Q: What does optB88-vdW give for a neutral missing tin atom (4-fold site) in trigonal Au4In3Sn2Sb (P3m1, no. 156) (30-atom supercell)?
A: The mean density of states in a window of roughly ±0.4 eV centred on E_F is 0.392 states/eV per atom.

Q: What does DFT-LDA give for the (010) surface of Ge5S2Se2Te (Cm) (7.8 Å film) (remark: doubtful: it includes the strain energy of another functional's geometry)?
A: The surface energy γ is 0.40 J m⁻².

Q: What does GGA-PBEsol give for tetragonal Ru2CuO6 (P42/mnm, no. 136)?
A: The mean density of states in a window of roughly ±0.4 eV centred on E_F is 0.593 states/eV per atom.

Q: What does GGA-PBEsol give for Ir2RhCo3 (P3m1)?
A: The volume is 12.4 Å3/atom.

Experimentally, FeTa2O6 (P42/mnm) has a volume of 11.58 Å³/atom (diffraction).
Task: estimate the GGA-PBEsol result for monoclinic FeTa2O6 (C2/m, no. 12).
Answer: volume 12.1 Å3/atom

Task: estimate the r2SCAN meta-GGA result for the (11-20) surface of KLuO2 (R-3m) (8.4 Å film).
Answer: ionisation energy 3.61 eV

Q: What does r²SCAN+rVV10 give for a neutral Cu vacancy (site 1 of 2) in MgCu2 (P63/mmc) (36-atom cell, Cu-rich)?
A: The defect formation energy is 1.05 eV.

Task: estimate the TM result for rhombohedral Zn13AgTi14O42 (R3, no. 146).
Answer: highest spin moment of any atom 0.397 μ_B

Measurements on SnSe (orthorhombic (GeS-type, Pnma)) find an ionisation energy of 4.92 eV ((100) face, XPS secondary cut-off).
Q: What does HSE06 hybrid DFT give for a sheet of SnSe (P21/m) (1 layer) (remark: doubtful: the cells may differ in a second way, such as a distortion that only some of them made, so their differences needn't come from the stated change)?
A: The ionisation energy is 4.55 eV.

Q: What does rev-vdW-DF2 give for monoclinic YInSe3 (Cm, no. 8)?
A: The volume is 28.8 Å3/atom.

When undoped InGaO3 (β-Ga2O3 type, C2/m) is measured, the band gap is 3.3 eV (approximate).
Task: estimate the HSE06 hybrid DFT result for a lutetium atom occupying an indium lattice site in hexagonal InGaO3 (substituted fraction x = 1/6).
Answer: computed largest E_g near the Fermi energy 3.474 eV and computed electronic gap between occupied and empty levels 3.474 eV

Task: estimate the r2SCAN meta-GGA result for the orthorhombic B2NP (110) surface (Pmc21, no. 26) (t_film = 5.0 Å).
Answer: ionisation energy 5.52 eV

Q: What does HSE06 hybrid DFT give for neutral platinum on the gallium site (site 3 of 3) in tetragonal Y2Pt3CuGa4 (P-4m2, no. 115) (30-atom simulation cell, with respect to the elemental phases) (remark: doubtful: it includes the strain energy of another functional's geometry)?
A: The defect formation energy is 0.50 eV.

Q: What does r2SCAN meta-GGA give for tetragonal SrPd3Ga (P4/nmm, no. 129)?
A: The formation energy from the elements is -0.65 eV/atom.

Q: What does MACE-MPA-0 (machine-learned potential) give for a neutral Sr vacancy in Sr2Ca6IrPd (Fm-3m) (30-atom cell, from the pure elements)?
A: The defect formation energy is 0.59 eV.

Q: What does r2SCAN meta-GGA give for hexagonal Sc3O (P63/mcm, no. 193)?
A: The lattice parameter a is 5.642 Å and the lattice constant c is 5.319 Å.

Task: estimate the r2SCAN meta-GGA result for Y2Mo2O7 pyrochlore.
Answer: mean density of states in a window of roughly ±0.4 eV centred on E_F 0.224 states/eV per atom, spin polarization around the Fermi energy 99.98 % and highest spin moment of any atom 1.324 μ_B

Q: What does GGA-PBEsol give for a manganese atom occupying an iron lattice site (site 2 of 4) in monoclinic Hf3Fe8Sn (Cm, no. 8) (substituted fraction x = 1/24)?
A: The energy of substitution is 0.22 eV.

Q: What does r²SCAN+D3(BJ) give for a boron atom occupying a carbon lattice site in trigonal ZnC (P-3m1, no. 164) (substituted fraction x = 1/18)?
A: The mean density of states in a window of roughly ±0.4 eV centred on E_F is 0.138 states/eV per atom.

Task: estimate the r²SCAN+D4 result for the tetragonal AgZn2GaS4 (100) surface (I-42m, no. 121) (t_film = 5.5 Å) (remark: doubtful: it includes the strain energy of another functional's geometry).
Answer: surface energy γ 0.87 J m⁻²

Q: What does SCAN give for monoclinic Al5PSbAs3 (Cm, no. 8) (remark: doubtful: it includes the strain energy of another functional's geometry)?
A: The formation energy from the elements is -0.53 eV/atom.

Q: What does GGA-PBEsol give for a neutral missing nitrogen atom (site 4 of 6) in trigonal Cr3HfTi2N6 (P3m1, no. 156) (48-atom supercell)?
A: The mean density of states in a window of roughly ±0.4 eV centred on E_F is 0.505 states/eV per atom, the spin polarization around the Fermi energy is 17.84 %, the total magnetic moment per cell is 24.03 μ_B and the highest spin moment of any atom is 2.040 μ_B.

Task: estimate the r²SCAN+rVV10 result for orthorhombic La2TaN3O (Immm, no. 71).
Answer: formation energy from the elements -2.09 eV/atom

Q: What does rev-vdW-DF2 give for Fe substituting for Ti in TiPtS4 (P-3m1) (1 in 4)?
A: The lattice parameter a is 3.480 Å, the lattice constant c is 10.52 Å, the average distance from the dopant site to its 6 nearest neighbors is 2.349 Å and the volumetric strain based on volume per atom is -2.662 %.

Task: estimate the DFT-LDA result for the (100) surface of AgBiF4 (I41md) (11.5 Å film).
Answer: ionisation energy 5.90 eV

Task: estimate the HISS+SOC result for the rhombohedral IrF3 (11-20) surface (R-3c, no. 167) (t_film = 7.4 Å).
Answer: E_vac − E_CBM 5.38 eV

Q: What does r2SCAN meta-GGA give for the rhombohedral Ti2GaC (11-20) surface (R3m, no. 160) (t_film = 6.1 Å)?
A: The work function φ is 2.96 eV.

Q: What does HSE03 give for a neutral Pd vacancy (site 2 of 5) in NbPd14Au (P4/mmm) (32-atom cell)?
A: The mean density of states in a window of roughly ±0.4 eV centred on E_F is 0.795 states/eV per atom.

Task: estimate the r2SCAN meta-GGA result for a neutral Pd vacancy in Sc5Pd2As (Fmmm) (32-atom cell, from the pure elements).
Answer: defect formation energy 2.58 eV

Task: estimate the PET-OMat-S (machine-learned potential) result for Mg3ZnIn4As4Se4 (R3m).
Answer: single-crystal elastic constant C44 18.14 GPa, maximum zone-centre vibrational frequency of the computational cell 279.6 cm-1, enthalpy of mixing ΔH_mix from the R3m end members ZnInAsSe and MgInAsSe 1.547 meV/atom, VRH Poisson's ratio 0.301, polycrystalline longitudinal elastic wave velocity v_l 4.093 km s⁻¹ and S-wave velocity of the polycrystalline material 2.184 km s⁻¹

Task: estimate the HISS result for a niobium atom occupying a tantalum lattice site in cubic double perovskite Sr2AlTaO6 (substituted fraction x = 1/4).
Answer: computed largest E_g near the Fermi energy 5.782 eV and computed electronic gap between occupied and empty levels 5.782 eV

Task: estimate the SOGGA11 result for a neutral Ga vacancy (site 2 of 3) in YCu6Ga6 (C2/m) (26-atom cell).
Answer: mean density of states in a window of roughly ±0.4 eV centred on E_F 0.330 states/eV per atom